Calculated properties

Within r2SCAN0, Na2MoO4 (Fd-3m) is found to have a theoretical minimum vertical gap between the valence and conduction bands of 7.30 eV. Experiment gives Na2MoO4 (Fd-3m) an optical gap of 4.57 eV (absorption edge from [F(R)hv]^2 plot, UV-Vis diffuse reflectance). Er211 (BaEr2CuO5) (Pnma) was studied in HSE06 (remark: 4f levels left out), where its theoretical minimum vertical gap between the valence and conduction bands equals 3.77 eV. K2CeP2O8 (I41/amd) was studied in PBE+D3, where its theoretical minimum vertical gap between the valence and conduction bands equals 1.55 eV. Experimentally, K2CeP2O8 (P21/c) has a band gap of 2.46 eV (optical absorption). Within PBE0, CuAlTe2 (I-42d) (on the r2SCAN+rVV10 structure) is found to have a theoretical minimum vertical gap between the valence and conduction bands of 2.90 eV. Experimentally, it has a band gap of 2.06 eV (chalcopyrite, 300 K). Hg3Cs2I8 (Cm) was studied in PBE0 (remark: it relaxed far from the starting structure), where its theoretical minimum vertical gap between the valence and conduction bands equals 3.52 eV. CuBaB2O5 (C2) was studied in r2SCAN+U, where its theoretical minimum vertical gap between the valence and conduction bands equals 2.58 eV. orthoferrite YFeO3 (geometry optimized at the r²SCAN+U level) was studied in B3LYP, where its theoretical minimum vertical gap between the valence and conduction bands equals 3.55 eV. In the lab, it shows a band gap of 2.58 eV. Within HISS, InBa3S4Cl (I4/mcm) (structure relaxed with r2SCAN+rVV10) is found to have a theoretical minimum vertical gap between the valence and conduction bands of 4.46 eV. manganese bismuth telluride (Bi2MnTe4) (R-3m) was studied in B3LYP (remark: it relaxed far from the starting structure), where its theoretical minimum vertical gap between the valence and conduction bands equals 1.76 eV. Experiment gives it a band gap of 0.17 eV (single crystal, 30 K, infrared interband onset). lanthanum oxytelluride (La2O2Te) (I4/mmm) (at the r2SCAN geometry) was studied in QSGW, where its theoretical minimum vertical gap between the valence and conduction bands equals 4.05 eV. Within B3LYP, InNaSe2 (R-3m) is found to have a theoretical minimum vertical gap between the valence and conduction bands of 2.14 eV. LiGaS2 (Pna21) (on the r2SCAN structure) was studied in DD-RSH-CAM with spin-orbit coupling, where its theoretical minimum vertical gap between the valence and conduction bands equals 5.11 eV. When it is measured, the band gap is 3.93 eV (300 K, optical absorption).